DFT results

1. GaAl<sub>3</sub>P<sub>2</sub>As<sub>2</sub> (No. 38), (010)-plane biaxial strain: -2.4%: optB88-vdW calculated energy band gap 1.15 eV
2. Fe<sub>3</sub>PtNi<sub>4</sub> (No. 12), (010)-plane biaxial strain: -3%: TM electronic DOS in a window of about ±0.2 eV centered on the Fermi energy 0.654 states/eV per atom, spin polarization near E<sub>F</sub> -51.39 %, largest single-site spin moment (m<sub>max</sub>) 2.803 μ_B
3. CrMoO<sub>6</sub> (No. 123), at 2.5 gigapascals: DFT (PBEsol) electronic DOS in a window of about ±0.2 eV centered on the Fermi energy 0.479 states/eV per atom
4. V5RuGe2 (P-4m2): v2-sregTM calculated energy band gap 0.00 eV
5. NiGe (nickel germanide) (No. 12): DFT (PBEsol) mean atomic volume 13.1 Å^3/atom [expt.: NiGe (Pnma): volume = 13.40 Å³/atom (diffraction)]
6. Mg<sub>4</sub>La<sub>4</sub>N<sub>4</sub>SO<sub>3</sub> (No. 8): DFT (PBEsol) mean atomic volume 17.2 Å^3/atom
7. Ti<sub>3</sub>IrNi<sub>3</sub>Si<sub>5</sub> (No. 160), (0001)-plane biaxial strain: +2%: DFT (r2SCAN) ε<sub>⊥</sub> (normal to the (0001) plane) -1.731 %
8. SnGe<sub>6</sub>Se<sub>3</sub>S<sub>2</sub>Te<sub>2</sub> (No. 44): DFT (r2SCAN) (remark: doubtful: the gap is so narrow that the bands may be crossed or inverted) calculated energy band gap 0.13 eV
9. SrC4O4 (I41/amd): hybrid DFT (HSE06) calculated minimum direct energy gap 5.646 eV
10. GdAgOTe (No. 129): hybrid DFT (HSE06) (remark: without LO-TO splitting) ω<sub>max</sub>(Γ) 446 cm⁻¹
11. NbTa<sub>3</sub>B<sub>4</sub> (No. 25): hybrid DFT (HSE06) calculated energy band gap 0.00 eV
12. AlPO<sub>2</sub>Se<sub>2</sub> (No. 1): DFT (r2SCAN) hole conductivity effective mass (directional harmonic mean) 1.142 m_e, isotropic shear modulus μ (Hill approximation) 18.56 GPa, Hill Young's modulus E<sub>H</sub> 44.93 GPa, Poisson's ratio (Voigt–Reuss–Hill average) 0.210, isotropic aggregate V<sub>P</sub> 3.971 km s⁻¹